When orthorhombic palladium diselenide in Pbca is calculated with HSE06, the computed least direct gap is 1.99 eV.
As measured, BaSnS2 (P21/c) has a band gap of 2.4 eV (monoclinic). When BaSnS$_2$ in P2$_1$/c is calculated with r2SCAN, corrected for spin-orbit coupling, the computed least direct gap is 2.06 eV.
We ran revTPSS on cyanospinel dipotassium tetracyanozincate and found that its computed least direct gap is 6.42 eV.
When double perovskite barium magnesium tungstate in Fm$\bar{3}$m (on the r2SCAN structure) is calculated with QSGW, the computed least direct gap is 5.92 eV.
Experimentally, Mg2Ge (Fm-3m) has a smallest direct gap of 1.64 eV. When antifluorite dimagnesium germanide is calculated with PBE0, the computed least direct gap is 2.30 eV.
We ran GLLB-SC on sulvanite-type copper niobium sulfide (on the r2SCAN structure) and found that its computed least direct gap is 3.25 eV.
When rhombohedral perovskite cesium tribromogermanate is calculated with optB88-vdW, the computed least direct gap is 0.96 eV.
Measurements on CoBr2 (P-3m1) find a band gap of 3.0 eV (film, 1 layer, scanning tunnelling spectroscopy). We ran r2SCAN0 on CdI2-type cobaltous bromide and found that its computed least direct gap is 5.02 eV.
In experiments on Sb2Te2Se (R-3m), the band gap is 0.34 eV (296 K, optical transmission). We ran BLYP on tetradymite-type Sb$_2$Te$_2$Se in R$\bar{3}$m (remark: it relaxed far from the starting structure) and found that its computed least direct gap is 0.95 eV.
When ferruccite (NaBF4) in Cmcm is calculated with optB86b-vdW, the computed least direct gap is 8.37 eV.
In experiments on Cs3Sb2Br9 (P-3m1), the optical gap is 2.3 eV (powder). We ran r2SCAN+rVV10 on Cs3Sb2Br9 in P-3m1 and found that its computed least direct gap is 2.01 eV.
We ran HSE06 on olivine-type Cd2GeO4 in Pnma (on the r2SCAN structure) and found that its computed least direct gap is 2.81 eV.
We ran r2SCANh on scheelite-type SrMoO4 in I41/a and found that its computed least direct gap is 5.08 eV.
When Rb3Sb2Br9 (P-3m1) is measured, the optical gap is 2.48 eV. We ran G0W0 from r2SCAN, plus r2SCAN's shift by spin-orbit coupling on Rb$_3$Sb$_2$Br$_9$ in P$\bar{3}$m1 (on the r2SCAN+rVV10 structure) and found that its computed least direct gap is 3.04 eV.
When caesium silver bismuth chloride double perovskite (on the r2SCAN+rVV10 structure) is calculated with DD-r2SCANH with spin-orbit coupling, the computed least direct gap is 3.69 eV.
When cesium sulphate in Pnma is calculated with HSE06, the computed least direct gap is 6.84 eV.
When Bi$_2$Ge$_3$O$_9$ in P6$_3$/m is calculated with PBE0, the computed least direct gap is 5.40 eV.
Experiment gives Ru2Ge3 (P-4c2) a band gap of 0.34 eV (tetragonal high-temperature phase, high-temperature phase, gap derived from resistivity, resistivity vs temperature). We ran MS2 on tetragonal Ru$_2$Ge$_3$ and found that its computed least direct gap is 0.45 eV.
When Na2ZnSn2S6 (Fdd2) is measured, the band gap is 2.71 eV (orthorhombic). When Na$_2$ZnSn$_2$S$_6$ in Fdd2 (on the r2SCAN+rVV10 structure) is calculated with mBJ, the computed least direct gap is 2.78 eV.
We ran rev-vdW-DF2 on columbite calcium metaniobate and found that its computed least direct gap is 3.80 eV.
We ran LC-ωPBE on iron trigallide in P4$_2$/mnm (on the r2SCAN structure) and found that its computed least direct gap is 5.55 eV.
As measured, CsCuZrS3 (Cmcm) has a band gap of 1.42 eV (diffuse reflectance). When CsCuZrS3 in Cmcm is calculated with vdW-DF2, the computed least direct gap is 0.76 eV.
When BaSm2Ti4O12 in Pm is calculated with HSE06 (remark: 4f levels left out), the computed least direct gap is 3.85 eV.
When KSi$_2$P$_3$ in C2/c is calculated with HSEsol, the computed least direct gap is 1.70 eV.